[PBEsol] Hf6N2O [P-31m], at 2.5 GPa: average DOS within approximately ±0.2 eV of the Fermi level = 0.667 states/eV per atom
[LDA] orthorhombic molybdenum diphosphide [#36], +4.5% [001]/[010] shear strain: average DOS within approximately ±0.2 eV of the Fermi level = 0.179 states/eV per atom, energy difference ΔE with respect to the unstrained lattice = 14.67 meV atom⁻¹, shearing stress = 7.282 GPa
[LDA] LiF [Fm-3m], +1.6% biaxial strain in the (110) plane: V/N = 8 Å3/atom; vs measured: unstrained LiF (Fm-3m): volume 8.17 Å³/atom (diffraction)
[rVV10] 1T-palladium disulfide: V/N = 18 Å3/atom; vs measured: PdS2 (Pbca): volume 18.99 Å³/atom (diffraction)
[HISS] tetragonal MgZnS2 [#122], [110] axis strained uniaxially by +2%: V/N = 21 Å3/atom
[r2SCAN] hexagonal Ta4SnC2P [#187]: mass density = 12.77 g/cm^3, mean nearest-neighbour distance = 2.339 Å, a-axis lattice constant = 3.273 Å, c-axis lattice parameter = 12.58 Å, mean distance d_avg of the 12 nearest atoms from the Sn site = 3.124 Å
[MACE-MPA-0 (machine-learned potential)] orthorhombic BaCa3Ir2Ag2N2 [#69]: G_Hill = 28.40 GPa, Hill-averaged Young's modulus = 73.12 GPa, maximum phonon frequency at Γ (simulation cell) = 634.5 1/cm, mixing energy relative to Ba2IrAgN and Ca2IrAgN in the P4/mmm structure = 45.71 meV atom⁻¹, Poisson's ratio from the Hill-averaged bulk and shear moduli = 0.287, longitudinal sound speed in the polycrystalline material = 3.733 km/s
[LAK] trigonal GeSi3 [#156], biaxially strained by -1.2% in the (0001) plane: V/N = 21 Å3/atom
[PBEsol] Rb3Tl2InO6 [C2/m]: bulk modulus K = 85 GPa
[optPBE-vdW] orthorhombic ZrSe5 [#63], [001] axis strained uniaxially by -1.6%: V/N = 27 Å3/atom
[PBEsol] tetragonal Ni2CuGa [#119]: average DOS within approximately ±0.2 eV of the Fermi level = 0.547 states/eV per atom, avg. Fermi velocity vF = 4.711 10⁵ m/s, G_Hill = 63.89 GPa, Hill-averaged Young's modulus = 172.3 GPa, elastic modulus C11 = 236.9 GPa, elastic modulus C12 = 165.2 GPa
[PBEsol] Zr3Ge3N8 [R-3m]: direction-averaged n(0) = 3.067
[r²SCAN+D3(BJ)] trigonal Ca2OsO6 [#147]: E_form = -2.1 eV atom⁻¹
[HSE06] trigonal CdZn7S5Se3 [#156]: calculated lowest direct bandgap = 2.416 eV
[B1WC] RbLiAg2Te2 [P-3m1]: calculated lowest direct bandgap = 1.529 eV
[PBEsol+DMFT] tetragonal Ni6SiSb [#123]: maximum PM-phase persistent d-shell moment = 0.081 Bohr magnetons, largest unscreened (instantaneous) d-shell local moment = 1.015 Bohr magnetons, quasiparticle mass enhancement = 1.393
[PET-OMat-S (machine-learned potential)] monoclinic B3PAsSb [#8]: bulk modulus K = 122 GPa
[PBEsol] tetragonal SrMgPt2Sn [#119]: lowest ω_opt(Γ) (< 0 if imaginary) = 86.11 1/cm, phonon-limited in-plane resistivity ρab at 300 K = 12.38 μΩ cm, phonon-limited resistivity along the c axis at 300 K = 16.88 μΩ cm, electron-phonon coupling parameter = 0.323, conduction-electron mean free path at 300 K = 10.53 nm
[SCAN+rVV10] La5ScIn2N2 [I4/mmm]: V/N = 25 Å3/atom
[ωB97X] rhombohedral Sc2CdO4 [#160], in the Sc2ZnO4 lattice: calculated lowest direct bandgap = 9.078 eV
[HSE06] hexagonal V4ZnAlN2 [#187]: E_form = -0.8 eV atom⁻¹
[PET-OMAD-S (machine-learned potential)] orthorhombic PbSi5 [#44] (remark: without LO-TO splitting): highest phonon wavenumber at q = 0 (without LO–TO splitting) = 484 1/cm
[r2SCAN] rhombohedral RbS3Br [#160]: mass density = 2.581 g/cm^3, mean nearest-neighbour distance = 2.547 Å, a-axis lattice constant = 7.521 Å, c-axis lattice parameter = 10.30 Å, d_avg (S site to first-shell neighbours) = 2.097 Å
[PBEsol] MnGaO3 [P63/mmc], on the lattice of NiGaO3: calculated Eg = 0.0 eV